Calculated properties

Compound & Space group & Case & Theory & Theoretical lowest direct bandgap [eV] & measured \\
\hline
FeSi-type ruthenium monosilicide & - & - & WC & 0.327 & band gap = 0.31 eV (activated resistivity) \\
In2GaAlN4 & Pm & +2% uniaxial strain along [010], other dimensions held & LDA & 0.594 & - \\
BaO2 & Pnma & - & PBE0@PBE & 6.098 & - \\
calcium zirconium oxide & P4mm, No. 99 & on the lattice of PbZrO3 & HSE06@PBE & 5.466 & - \\
Ti$_{3}$Si$_{3}$N$_{8}$ & P-6, No. 174 & - & HSEsol & 3.275 & - \\
Hf$_{4}$PtS$_{8}$TeSe & - & two-dimensional crystal, +0.75% biaxial strain in its plane & HSE06@PBE & 0.921 & - \\
ordered W$_{0.5}$Mo$_{0.5}$O$_{2}$ & P-6m2, No. 187 & - & rev-vdW-DF2 & 1.281 & - \\
LuYTa$_{2}$O$_{8}$ (lutetium yttrium tantalum oxide) & C2, No. 5 & - & revPBE & 4.247 & - \\